Computed values

RbBiSe2 [P63/mmc] | r²SCAN+rVV10 | magnetic moment 0.00 Bohr magnetons per atom
Zr2SbN2 [P-3m1] | r2SCAN | magnetic moment 0.00 Bohr magnetons per atom
Ba2MgH6 [P-3m1], substitutional Cs on the Ba site (CsBa) | the study of a defect (r²SCAN+rVV10, against HSE06's band edges) | dopant formation energy ΔEf at EF = E_VBM + Eg/2 1.29 eV
ZnBe4Se5 [Cmc21], (530) surface | r²SCAN+rVV10 | ionization energy 6.25 eV
ScHfRu2 [Fm-3m], (211) surface | r2SCAN | surface energy σ 2.55 J/m^2
Be3SeS2 [Pmn21] | HSE06 | formation energy from the elements -1.10 eV per atom
boron nitride [R3m] | HSE06 | V/N 5.8 Å3/atom [experiment: BN (F-43m): volume 5.91 Å³/atom (diffraction)]
HfI2Cl2 [P2/c] | r²SCAN+rVV10 | V/N 34.4 Å3/atom
HoNi5Si3 [Pnma], interstitial C | r2SCAN (remark: 4f moments left out) | interstitial carbon binding energy -2.27 eV | relaxation volume of one C interstitial 8.5 Å³ | change in total magnetization of the cell upon insertion of one C atom 0.00 μ_B
Co3As2O6 [Pbam] | r²SCAN+U | V/N 15.9 Å3/atom
KGd2H2Se2 [P63/mmc] | r2SCAN | density 5.55 g/cm³ | cohesive energy (E_coh) 4.08 eV per atom | density of states at the Fermi level 0.277 per eV per atom
NaCu3Hf2O6 [C2/m] | r2SCAN | splitting between the top two valence bands at the VBM 0.05 eV
ordered Mg0.8Zn0.2O [C2/m], (151) surface | r²SCAN+rVV10 | surface energy σ 1.22 J/m^2
Sc2ZrC [R-3m] | r2SCAN | density 4.16 g/cm³ | decomposition energy ΔEd (compound minus competing phases) 197 meV/atom | cohesive energy (E_coh) 5.66 eV per atom | density of states at the Fermi level 0.65 per eV per atom
BaAcS2 [R-3m], (10-14) surface | r2SCAN | workfunction 1.55 eV
Ni16GaSi31 [I-43m] | r2SCAN | magnetic moment 0.00 Bohr magnetons per atom